DFT results

Formula, Space group, experimental value, Functional, Result
Na2NiHfO4, P2/m, -, DFT-HSE06, theoretical smallest direct gap 4.87 eV; theoretical fundamental gap including spin–orbit effects 4.85 eV
Tl2PuO2Cl4, C2/m, -, DFT-HSE06, theoretical smallest direct gap 2.23 eV
Cr(OH)F, P2_12_12_1, -, r2SCAN+U, theoretical smallest direct gap 2.14 eV
NaAlO2, Pna21, -, GW (G0W0@r2SCAN), theoretical smallest direct gap 7.44 eV; Z_VBM 0.80; spectral weight of the quasiparticle peak at the CBM 0.87
CaTiF5, C2/c, -, DFT-HSE06, theoretical smallest direct gap 3.33 eV
ZnAlPS, R3m, -, GW (G0W0@r2SCAN), theoretical smallest direct gap 3.47 eV; Z_VBM 0.78; spectral weight of the quasiparticle peak at the CBM 0.81; theoretical fundamental gap including spin–orbit effects 3.39 eV; theoretical lowest direct bandgap including spin-orbit interaction 3.45 eV
CaMg2Sb2, P-3m1, -, GW (G0W0@r2SCAN), theoretical smallest direct gap 2.50 eV; Z_VBM 0.78; spectral weight of the quasiparticle peak at the CBM 0.78; theoretical fundamental gap including spin–orbit effects 1.68 eV; theoretical lowest direct bandgap including spin-orbit interaction 2.34 eV
Y2SiO5, P21/c, Y2SiO5 (C2/c): optical gap = 6.69 eV (8 K), DFT-HSE06, theoretical smallest direct gap 6.70 eV; theoretical fundamental gap including spin–orbit effects 6.52 eV